First-principles data

* orthorhombic GaAlN2 (space group Pmn21), (001) biaxial strain, ε = -4.5%: r2SCAN cell length a 3.004 Å, lattice parameter b 5.204 Å, unit cell dimension c 5.202 Å, crystallographic density Dx 5.094 g/cm^3, mean nearest-neighbor separation 1.849 Å, d_min(Ga–first shell) 1.888 Å
* cubic NiGe (space group P213): MACE-MPA-0 (machine-learned potential) atomic volume 13 Å3/atom [experimental value: NiGe (Pnma): volume 13.40 Å³/atom (diffraction)]
* rhombohedral Cd3HgS2Te2 (space group R3m): r2SCAN formation energy per atom -0.5 eV atom⁻¹
* orthorhombic Nb4Co (space group Fmmm): r2SCAN frequency of the lowest Γ-point optical mode (negative values denote imaginary frequencies) 81.33 cm⁻¹
* In3AlAs2Sb2 (space group P3m1): MACE-MPA-0+D3(BJ) (machine-learned potential) Voigt–Reuss–Hill shear modulus 17.91 GPa, polycrystalline Young's modulus (Hill) 47.94 GPa, C11 71.33 GPa, C12 40.50 GPa, C13 30.64 GPa, C33 101.3 GPa
* rhombohedral BaGa2B2O7 (space group R32): PBEsol (remark: without LO-TO splitting) top zone-centre optical mode 1242 cm⁻¹
* monoclinic H2SO4 (space group C2/c), P = 6 GPa: PET-OMAD-S+D3(BJ) (machine-learned potential) frequency of the lowest Γ-point optical mode (negative values denote imaginary frequencies) 66.32 cm⁻¹
* orthorhombic NaYSeTe (space group I212121): PBEsol (remark: doubtful: it relaxed to a cell whose proportions differ from the given one's by over 8%) atomic volume 31 Å3/atom
* MgRuSi2O6 (space group C2/m): r2SCAN frequency of the lowest Γ-point optical mode (negative values denote imaginary frequencies) -126.9 cm⁻¹
* tetragonal Sr2MnSnO6 (space group I4/m), (001) biaxial strain, ε = +1.2%: WC largest local spin magnetic moment μ_spin 2.638 μB
* cubic ZrNiCu4 (space group F-43m), constrained to the ZrAuCu4 lattice: HSE06 computed band-gap energy 0.0 eV
* orthorhombic HfCoNiGa (space group Imm2): PBEsol DOS within ~0.4 eV of EF 0.797 states/eV per atom
* monoclinic Ba3Sr5Si16 (space group Pm): r2SCAN harmonic mean of the directional hole effective masses 0.484 m_0, highest Γ-point phonon frequency of the simulation cell 508.0 cm⁻¹, excess enthalpy over a mechanical mixture of Pnma BaSi2 and Pnma SrSi2 28.20 meV atom⁻¹
* cubic CrMn2Ni (space group Fm-3m), (001) biaxial strain, ε = +2.4%: PBEsol+SOC (remark: doubtful) DOS within ~0.2 eV of EF 1.084 states/eV per atom, largest local spin magnetic moment μ_spin 2.504 μB, max. abs. orbital moment on a single atom 0.043 μB
* tetragonal Co2PdAl3 (space group P4/mmm): HSE06 computed band-gap energy 0.0 eV
* monoclinic Pb4Se3S (space group Cm): PET-OMat-S (machine-learned potential) atomic volume 40 Å3/atom
* rhombohedral HfNbP2 (space group R3m): optPBE-vdW formation energy per atom -1.0 eV atom⁻¹
* CsKH2 (space group R3m): PBEsol+D4 bulk modulus K 13 GPa
* LaCu3B (space group Pm-3m): BLYP formation energy per atom 0.0 eV atom⁻¹
* tetragonal LuHf2NbO8 (space group I-4): PBEsol atomic volume 11 Å3/atom
* PtRh3 (space group Cmmm): optPBE-vdW DOS within ~0.2 eV of EF 1.655 states/eV per atom, ⟨vF⟩ 3.777 10⁵ m/s
* rhombohedral KGeH3 (space group R3m): r2SCAN (remark: without LO-TO splitting) top zone-centre optical mode 1714 cm⁻¹
* Sr5Al (space group R32), on the lattice of Sr5Mg: LDA (remark: doubtful: the average over energy may be far from the value at the Fermi level itself, and can even change the other way) DOS within ~0.2 eV of EF 1.332 states/eV per atom
* tetragonal Ti6Ga2C (space group P4/mmm), uniaxial strain ∥ [001]: -2%: PBEsol atomic volume 15 Å3/atom
* trigonal ScTi (space group P-3m1), 2/2 superlattice: SevenNet-l3i5 (machine-learned potential) Voigt–Reuss–Hill shear modulus 29.26 GPa, polycrystalline Young's modulus (Hill) 79.70 GPa, Poisson's ratio νH in the Hill approximation 0.362, isotropic aggregate VP 5.957 km/s, transverse sound velocity vt of the polycrystalline aggregate 2.770 km/s, Debye temperature (elastic) 340.9 K
* tetragonal BaZrN2 (space group I-42d): SevenNet-0+D3(BJ) (machine-learned potential) formation energy per atom -1.3 eV atom⁻¹
* orthorhombic ZrZn5 (space group Cmmm): PET-OMat-S (machine-learned potential) bulk modulus K 84 GPa
* cubic MgHfAu2 (space group Fm-3m): r2SCAN formation energy per atom -0.6 eV atom⁻¹
* rhombohedral Cd5SSe3Te (space group R3m), uniaxial strain ∥ [11-20]: +2.4%: Stillinger-Weber (force field) (remark: without LO-TO splitting) top zone-centre optical mode 349 cm⁻¹
* Li4OBrI (space group I4mm): HSE06 atomic volume 17 Å3/atom
* chalcopyrite AgGaTe2: r2SCAN computed band-gap energy 0.7 eV [experimental value: band gap 1.32 eV]
* tetragonal Y4P3Se (space group I4/mmm): SevenNet-0 (machine-learned potential) Voigt–Reuss–Hill shear modulus 44.51 GPa, polycrystalline Young's modulus (Hill) 113.8 GPa, C11 179.4 GPa, C12 39.71 GPa, C13 38.67 GPa, C33 179.0 GPa